Computed values

crystal	symmetry	case	functional	volume [Å³/atom]	experimental value
Ta5V2	R-3m	-	r²SCAN+D3(BJ)-ATM	16.6	-
Ti3SSe5	P3m1, #156	under an applied pressure of 2 GPa	r²SCAN+D3(BJ)	20.3	-
CsBaBi	P4/nmm	-	r2SCAN	55.7	-
LaZnGa3	I4mm, #107	-	PBEsol	19.3	-
Hf2W3Pt	R-3m, #166	-	mBEEF	17.3	-
NaAgYInI6	R3	-	SCAN+rVV10	38.6	-
ordered In0.5Ga0.5Pd	Cmcm, #63	-	PBEsol	15.8	-
Ag2HgSiTe4	I-42m, #121	-	LDA	29.7	-
Na2Ni3Se4	Fmmm	-	PBE0	20.7	-
β-Li3N	-	-	r2SCAN	8.4	Li3N (P6/mmm): volume = 11.36 Å³/atom (diffraction)
In2Ga3P4Sb	R3m, #160	(0001)-plane biaxial strain: -1.6%	PBE0	23.5	-
NiSi2	P4/mmm, #123	-	PBEsol	12.9	NiSi2 (Fm-3m): volume = 13.17 Å³/atom (diffraction)
Au4SiP	R-3m, #166	-	PET-OMat-S (machine-learned potential)	18.7	-
GaAl2P3	Pmn21, #31	-	PET-OMat-S (machine-learned potential)	20.9	-
BaLaAuS2Se	Cmcm, #63	-	r²SCAN+D4	27.1	-
marcasite-type FeSe2	-	-	r2SCAN	16.4	volume = 16.61 Å³/atom (diffraction)
AuCuInGaTe2Se2	P1, #1	-	optB88-vdW	28.6	-
TiRu3O8	Immm	-	PET-OMat-S (machine-learned potential)	10.8	-
Pt5GaP	P4/mmm, #123	ε_[110] = -4.5%, uniaxial	rev-vdW-DF2	15.0	-
delta-Al3Ni2	P-3m1, #164	ε_[11-20] = -2%, uniaxial	r2SCAN	13.4	-
CsRb3TeSe	I212121	-	HSE06	49.7	-
Y3Zn2Al	P4/mmm, #123	-	SevenNet-0 (machine-learned potential)	23.2	-
AlW2Ti	Imm2, #44	-	MACE-MPA-0 (machine-learned potential)	15.7	-
Ti5Cu	Cmmm	-	SOGGA	15.7	-
ordered Ga0.5Al0.5As	P3m1, #156	(0001)-plane biaxial strain: +1%	SCAN	23.2	-
CoBiS	Pmn21, #31	-	r²SCAN+rVV10	18.0	-
LaYPtGe	Amm2, #38	-	HSE06	24.7	-
SrBi2S6	P-31m, #162	-	PBEsol	27.3	-
Sc2TaNbO8	P2, #3	-	HSE06	11.6	-
rock-salt ScSe	-	-	MS1	20.6	volume = 20.09 Å³/atom (diffraction)
MoPt3	Pmmn, #59	(100)-plane biaxial strain: +1.6%	PET-OMat-S (machine-learned potential)	15.7	-
K2InTlI6	R3, #146	-	PET-OMat-S (machine-learned potential)	47.4	-